CoAlCu2 (space group P4mm) | RPBE | density of states within about 0.2 eV of the Fermi energy 0.503 states/eV per atom | mean magnitude of the group velocity on the Fermi surface 3.632 10⁵ m/s | near-EF spin polarization 12.12 % | maximum site-projected spin moment 0.204 Bohr magnetons
CrN3NbW (space group P3m1) | LDA (VWN) (remark: not the ground state; doubtful) | density of states within about 0.2 eV of the Fermi energy 0.612 states/eV per atom
B2N3Sc (space group Fmm2) | LDA | density of states within about 0.2 eV of the Fermi energy 0.238 states/eV per atom
simple cubic bismuth | PBEsol+D3 | density of states within about 0.2 eV of the Fermi energy 0.559 states/eV per atom | mean magnitude of the group velocity on the Fermi surface 16.66 10⁵ m/s
As3In5N2 (space group R3m), uniaxial strain ∥ [0001]: -0.8% | r2SCAN | density of states within about 0.2 eV of the Fermi energy 0.119 states/eV per atom
As2BaSrZn (space group P3m1) | r2SCAN (remark: doubtful) | density of states within about 0.2 eV of the Fermi energy 0.096 states/eV per atom
AuHO2 (space group Pmn21) | r2SCAN (remark: doubtful: the cell's symmetry or starting geometry may have kept it from a lower structure) | density of states within about 0.2 eV of the Fermi energy 0.364 states/eV per atom
GeSn (space group P63/mmc) | PBEsol | density of states within about 0.2 eV of the Fermi energy 0.518 states/eV per atom
Pb2Pt3STe (space group R3m), -0.75% biaxial strain parallel to (0001) | PBEsol | density of states within about 0.2 eV of the Fermi energy 0.294 states/eV per atom
Co3Mn (space group Pm-3m) | r2SCAN | density of states within about 0.2 eV of the Fermi energy 0.748 states/eV per atom | mean magnitude of the group velocity on the Fermi surface 3.319 10⁵ m/s | near-EF spin polarization -59.46 % | maximum site-projected spin moment 3.564 Bohr magnetons; vs experiment: Co0.75Mn0.25 (alloy, Fm-3m): ordered moment = 0.6 μB (for Co, average moment)
CoRhRuTa (space group Pmmm), uniaxial strain ∥ [010]: -1.5% | PBE | density of states within about 0.2 eV of the Fermi energy 0.872 states/eV per atom | mean magnitude of the group velocity on the Fermi surface 3.907 10⁵ m/s
Si2TaTi (space group Pmm2) | SCAN | density of states within about 0.2 eV of the Fermi energy 0.496 states/eV per atom | mean magnitude of the group velocity on the Fermi surface 5.368 10⁵ m/s
AlCl2Pb2Pd3 (space group Imm2) | optB88-vdW (remark: doubtful: the k-mesh, or the interpolation on it, may be too coarse) | density of states within about 0.2 eV of the Fermi energy 0.349 states/eV per atom
GaMgOs2Zn4 (space group R-3m) | PBE | density of states within about 0.2 eV of the Fermi energy 0.399 states/eV per atom
Mo2Se3Te5V2, atomically thin sheet | r2SCAN | density of states within about 0.2 eV of the Fermi energy 0.460 states/eV per atom
CdO2SeTi (space group P4/mmm), same cell size and shape as CdTiO2S | PBEsol | density of states within about 0.2 eV of the Fermi energy 0.143 states/eV per atom